C$_{12}$H$_{11}$NO$_{3}$ (Pc)
functional: r²SCAN+rVV10
effective mass of electrons: 4.50 m0

SrLaSe$_{2}$F (P4/nmm)
functional: r²SCAN+rVV10
effective mass of electrons: 0.44 m0

spinel AgIn$_{5}$S$_{8}$
functional: r²SCAN
effective mass of electrons: 0.13 m0
measured: AgIn5S8 (alloy, Fd-3m): electron mass = 0.2 m_e (fit to temperature-dependent Hall data)

Li$_{2}$Pb$_{3}$Cl$_{8}$ (C2/m)
functional: r²SCAN+rVV10
effective mass of electrons: 0.87 m0

Li2ZrSe3 (C2/m)
functional: r²SCAN
effective mass of electrons: 0.60 m0

Li$_{2}$AgSnF$_{8}$ (Cmmm)
functional: r²SCAN
effective mass of electrons: 43.00 m0

Bi3S4Cl (C2/m)
functional: r²SCAN+rVV10
effective mass of electrons: 0.18 m0

CsRbPb$_{2}$Sb$_{2}$ (P3m1)
functional: r²SCAN+rVV10
effective mass of electrons: 0.39 m0

K3NpSi2O8 (C2/m)
functional: r²SCAN
effective mass of electrons: 22.00 m0

KCaScBr$_{6}$ (P$\bar{3}$1c)
functional: r²SCAN+rVV10
effective mass of electrons: 24.00 m0

Na$_{2}$Sr$_{5}$Cl$_{12}$ (C2/m)
functional: r²SCAN+rVV10
effective mass of electrons: 0.47 m0

SrAlSiN$_{3}$ (P2$_{1}$)
functional: r²SCAN
effective mass of electrons: 0.86 m0